Computed values

In2S3 [#70] by HISS → calculated Eg (direct) 2.290 eV; vs experiment: In2S3 (β, tetragonal, spinel type, I41/amd): smallest direct gap 2.03 eV
Sn3Au8Ba3 [#2], Al dopant on a Sn site (5-fold site), sublattice concentration 1/6 by DFT-PBEsol → substitution energy -0.1 eV
RbCsO [#160] by SevenNet-l3i5 (machine-learned potential) → c44 0.51 GPa, νH 0.305
Al5Cu3NiCo [#99], (110) face, film 6.2 angstroms in thickness by HSEsol → calculated band gap 0.0 eV
Ti2GaN, (11-20) film, about 9 Å thick (on the ordered crystal's own axes), with Zr for the outermost Ti by DFT-PBEsol → mean nearest-neighbor separation 2.203 Å, thickness excluding van der Waals radii 7.676 Å, shortest interatomic distance between a substituted site and the remainder of the film 2.032 Å
TaLaBa2O6 [#148], Sn dopant on a La site, sublattice concentration 1/4 by mBEEF (remark: doubtful: it includes the strain energy of another functional's geometry) → substitution energy 6.5 eV
Pd2Sc3Mg [#123], (110) face, film 4.7 angstroms in thickness by DFT-r2SCAN → E_surf 1.2 J/m^2
W12V13Ti2 [#8], dopants on mutually distant sites by DFT-PBEsol → density of states within about 0.4 eV of the Fermi energy 1.065 states/eV per atom
Ga7InP8 [#119] by DD-PBE0 → calculated largest eigenvalue gap in the neighborhood of the Fermi level 2.002 eV, calculated energy gap between occupied and unoccupied states 2.002 eV
Ga3Ta5, (100) surface slab, approximately 10 Å thick, with Al on the outermost Ga sites by DFT-HSE06 → electron work function 4.3 eV
TaWMo3 [I4mm], V substituting for Ta, 20% V by DFT-HSE06 → density of states within about 0.4 eV of the Fermi energy 0.325 states/eV per atom
LaNbSi3 [P63/mmc] by DFT-r2SCAN → heat of formation -0.7 eV atom⁻¹
LiZn3Sc8Ni4 [I4/mmm] by DFT-PBEsol → calculated band gap 0.0 eV
AgBC4N4 [#215], Te dopant on an Ag site, sublattice concentration 1/4 by rev-vdW-DF2 → calculated largest eigenvalue gap in the neighborhood of the Fermi level 2.147 eV, calculated energy gap between occupied and unoccupied states 0.590 eV
Zr4C2O [#12] by HISS → density of states within about 0.2 eV of the Fermi energy 0.262 states/eV per atom
AlBNP [#156], (11-20) face, film 6.3 angstroms in thickness by TPSS → electron affinity 3.3 eV
Pd2LaSbP [#129], (100) face, film 8.9 angstroms in thickness by DFT (LDA) → electron work function 4.4 eV
Ag3SbS2Se2 [#5], Br dopant on a S site, sublattice concentration 1/8 by r2SCAN+SOC (remark: doubtful: it includes the strain energy of another functional's geometry) → substitution energy -0.3 eV
ZrHfSe3Te [#164], As dopant on a Se site (site 1 of 3), sublattice concentration 1/18 by HISS → density of states within about 0.4 eV of the Fermi energy 0.129 states/eV per atom
Sn2Cs2O3 [#166] by DFT-r2SCAN → heat of formation -1.6 eV atom⁻¹
PdRaO2 [#63], Se dopant on an O site, sublattice concentration 1/16 by DFT-r2SCAN → substitution energy 1.8 eV
In2PBi [#122], (110) face, film 6.7 angstroms in thickness by DFT-HSE06 (remark: doubtful: it includes the strain energy of another functional's geometry) → E_surf 0.5 J/m^2
AlV2C MAX phase, Mg dopant on a vanadium site, sublattice concentration 1/16 by DFT-r2SCAN → substitution energy 2.0 eV
LaCuIn3 [Fmm2] by BEEF-vdW → density of states within about 0.4 eV of the Fermi energy 0.422 states/eV per atom
V2Pd [P4/nmm] by PET-OMat-S (machine-learned potential) → lowest q = 0 optical phonon frequency ν_opt (minus sign if imaginary) 82.53 cm⁻¹
ZnLaSi [#194], neutral interstitial C, supercell of 36 atoms by vdW-DF-cx → density of states within about 0.4 eV of the Fermi energy 0.519 states/eV per atom
Pd9ZrSb2 [#123], neutral Zr-on-Sb antisite, supercell of 24 atoms by DFT-r2SCAN → density of states within about 0.4 eV of the Fermi energy 0.370 states/eV per atom
rutile VO2 [#136] by DFT-PBEsol → average volume per atom 10 Å³/atom; vs experiment: volume 9.77 Å³/atom (diffraction)
Ge6Si9Sb [#1], mid pair by DFT-PBEsol (remark: doubtful: the cell, or its vacuum, may be too small for this result) → energy change ΔE on forming the pair from isolated defects 0.306 eV
MnP-type PtGe [#62], (110) face, film 4.7 angstroms in thickness by DFT-HSE06 → density of states within about 0.2 eV of the Fermi energy 0.297 states/eV per atom
PdTiMg [#129], neutral Mg vacancy, pure-element reservoirs, 54-atom supercell by DFT-HSE06 (remark: doubtful: it includes the strain energy of another functional's geometry) → energy of formation 1.5 eV
Th2Ge [#140], (101) face, film 11.6 angstroms in thickness by DFT-HSE06 (remark: doubtful: it includes the strain energy of another functional's geometry) → E_surf 1.4 J/m^2